Calculated properties

Within PBE, tetragonal VLi5P2O9 (I4/mcm) (+0.5% (100) biaxial strain) is found to have a calculated band gap E_g of 0.0 eV.
Within PBEsol+U, rhombohedral manganese(II) telluride (R-3m) is found to have a calculated band gap E_g of 0.3 eV. In experiments on MnTe (NiAs type, P63/mmc), the band gap is 1.3 eV.
Li8SnO6 (R-3) (-2% biaxial strain in the (10-10) plane) was studied in PBEsol, where its electron band mass equals 0.63 m_0.
trigonal SnCuNi2 (P3m1) (-4.5% biaxial strain parallel to (0001), zero out-of-plane strain) was studied in MACE-MPA-0 (machine-learned potential), where its strain energy per atom equals 71.40 meV/atom and its average in-plane stress (σ_xx + σ_yy)/2 (tensile > 0) equals -21.56 GPa.
orthorhombic CoMn2O3 (Immm) (-0.8% (001) biaxial strain) was studied in MACE-MPA-0 (machine-learned potential), where its average volume per atom equals 11 Å^3/atom.
LaNbS4 (Cm) was studied in PBE+D3(BJ), where its smallest first-neighbour distance of niobium equals 2.400 Å and its longest Nb bond length in the first coordination shell equals 2.579 Å.
tetragonal Ag2Cs3Cl5 (P4/mmm) was studied in PBE, where its formation energy per atom equals -1.2 eV/atom.
fluorite-type ScH2 (Fm-3m) (+3% biaxial strain in the (001) plane) was studied in PBEsol (remark: without LO-TO splitting), where its highest Γ-point phonon frequency equals 1181 1/cm.
Within PET-OMat-S (machine-learned potential), cubic TlMg2Li (Fm-3m) is found to have an average volume per atom of 21 Å^3/atom. In the lab, TlMg2Li (Fm-3m) shows a volume of 19.97 Å³/atom (diffraction).
tetragonal Cd3Pb3S2Se4 (P4mm) (-1.6% (110) biaxial strain) was studied in r2SCAN, where its lattice parameter along the a axis equals 4.184 Å, its c equals 17.11 Å, its theoretical density equals 7.423 g cm⁻³, its mean distance to the closest neighbouring atom equals 2.750 Å, its smallest first-neighbour distance of lead equals 2.800 Å and its strain component in the direction normal to (110) equals 0.645 %.
Within PBEsol, thortveitite-type magnesium pyroarsenate (+1.6% strain applied along the [100] axis) is found to have an average volume per atom of 12 Å^3/atom. Experimentally, unstrained Mg2As2O7 (C2/m) has a volume of 11.77 Å³/atom (diffraction).
GaSb (P63mc) (on the lattice of InSb) was studied in PET-OMat-S+D3(BJ) (machine-learned potential) (remark: without LO-TO splitting), where its highest Γ-point phonon frequency equals 169 1/cm. Experimentally, GaSb (F-43m) has a highest zone-centre phonon of 226 cm⁻¹ (by Raman scattering, on a bulk sample).